Simulation summary

arsenic triselenide, I-on-Se substitution (site 1 of 3) in a sheet, 16.7% I-doped by SCAN (remark: doubtful) -> net spin moment of the cell 1 μB
Hg2SSe (P-4m2, No. 115), neutral missing S atom, calculated in a cell of 32 atoms by LDA -> theoretical widest gap near the Fermi level 0.493 eV, theoretical gap between filled and empty levels 0.493 eV
PZT 50/50 (Pmm2, No. 25), neutral Ti on the Pb site, calculated in a cell of 30 atoms by r2SCAN -> net spin moment of the cell 2 μB, largest spin moment on one atom 0.761 μB
MoWNb(11-20) slab (P3m1, No. 156), 4.5 Å thick film by r2SCAN -> theoretical band gap 0.00 eV
tungsten sulfoselenide (P-3m1, No. 164), neutral missing Se atom (site 2 of 2), vs. pure elements, 36 atoms/cell by PBE+D3(BJ) -> formation energy 2.80 eV
SiSn (Cm, No. 8), neutral missing Sn atom (site 2 of 5), supercell of 30 atoms, under silicon-rich conditions by PBEsol -> formation energy 2.03 eV
GaInSSe (R3m, No. 160), 2D slab, 4 ML by PBE+D3(BJ) -> mean distance to the nearest neighbour 2.512 Å, height between the outermost atoms 29.06 Å, mean spacing of the layers 8.005 Å
Si2CGe (R3m), (11-20) surface, 3.4 Å film by PBEsol -> theoretical smallest direct gap 0.899 eV
ZnSb2O4 (P42/mbc), Sn substituting for Sb, 1 in 8 by PBE0@PBE (remark: doubtful) -> theoretical widest gap near the Fermi level 1.645 eV, net spin moment of the cell 1 μB
SiGeO4(110) slab (C2221, No. 20), 15.0 Å thick film by HSE06 -> theoretical smallest direct gap 5.994 eV
AlIn2N3 (P3m1, No. 156), neutral missing In atom (site 2 of 4), vs. pure elements, 36 atoms/cell by PBE -> formation energy 6.09 eV
Ga4SbP3 (P-43m, No. 215) by PBE -> transverse speed of sound in a polycrystal 3.111 km/s, elastic Debye temperature 361.0 K
Al2Ga3InN6 (Cm, No. 8), neutral missing N atom (site 5 of 6), calculated in a cell of 36 atoms by LDA -> mean outward shift of the defect site's first shell of neighbours -0.062 Å, largest shift of a host atom 0.376 Å
gray tin (tin) by PBE -> volume 36.9 Å³/atom; vs experiment: volume 34.19 Å³/atom (diffraction)
HfMoN2 (P3m1) by r2SCAN -> density of states within about 0.4 eV of the Fermi level 0.517 states/eV per atom
Zr3HfO8 (Pmm2, No. 25), neutral missing O atom (site 2 of 6), calculated in a cell of 24 atoms by PBEsol -> largest shift of a host atom 0.095 Å
AlGaAsSb(11-20) slab (P3m1, No. 156), 4.2 Å thick film by PBE -> surface energy 0.40 J/m2
CaSrGe (Pnma, No. 62) by vdW-DF-C09 -> formation energy -0.77 eV/atom
TaAs2 (C2/m), (001) surface, 13.5 Å film by PBEsol -> mean distance to the nearest neighbour 2.567 Å, distance between the film's outermost nuclei 11.90 Å, shortest distance between two atoms 2.441 Å
In3Ni2(0001) slab (P-3m1, No. 164), 10.7 Å thick film by PBE -> density of states within about 0.2 eV of the Fermi level 0.524 states/eV per atom
rhombohedral tungsten disulfide, 2D slab, 1 ML by PBE+D3(BJ) -> ionization energy 5.69 eV; vs experiment: WS2 (R3m): ionisation energy 5.74 eV (film, 1 layer)
SnTiS4(110) slab (Imma, No. 74), 5.0 Å thick film by PBEsol -> ionization energy 6.01 eV
CsCl-type iron monoaluminide(110) slab, 8.3 Å thick film by r2SCAN (remark: doubtful) -> work function 4.64 eV
beta-silicon nitride, O-on-N substitution (site 2 of 2), 1 out of 16 by PBE (remark: doubtful) -> net spin moment of the cell 0.106 μB, largest spin moment on one atom 0.006 μB